First-principles data

Li2Ga2Se3Te in C2, +2% biaxial strain in the (010) plane; HSE06+BSE; index of refraction n at a wavelength of 589 nm accounting for electron-hole attraction 2.874
Mg3ZnO4 in Cmmm, -1% biaxial strain in the (001) plane; G0W0+BSE; index of refraction n at a wavelength of 589 nm accounting for electron-hole attraction 1.835
α-Ga2O3 in R-3c, -3.6% biaxial strain in the (10-10) plane, other dimensions held; HSE06+BSE; index of refraction n at a wavelength of 589 nm accounting for electron-hole attraction 2.024; vs measured: Ga2O3 (R-3c): refractive index = 2.01 (film, 269 nm, at 633 nm, spectroscopic ellipsometry)
BeMgSe$_{2}$ in P$\bar{4}$m2; HSE06+BSE; index of refraction n at a wavelength of 589 nm accounting for electron-hole attraction 2.494
B1 AlN; HSE06+BSE; index of refraction n at a wavelength of 589 nm accounting for electron-hole attraction 2.367; vs measured: AlN (P63mc): refractive index = 2.15 (infrared)
MgTe in F$\bar{4}$3m, at the lattice parameters of MnTe; G0W0+BSE; index of refraction n at a wavelength of 589 nm accounting for electron-hole attraction 2.452
Li$_{2}$H$_{4}$O$_{2}$BrI in Pmm2, under uniaxial strain of +1% in the [001] direction; G0W0+BSE; index of refraction n at a wavelength of 589 nm accounting for electron-hole attraction 1.811
CsRbI2 in P4/mmm; HSE06+BSE; index of refraction n at a wavelength of 589 nm accounting for electron-hole attraction 2.023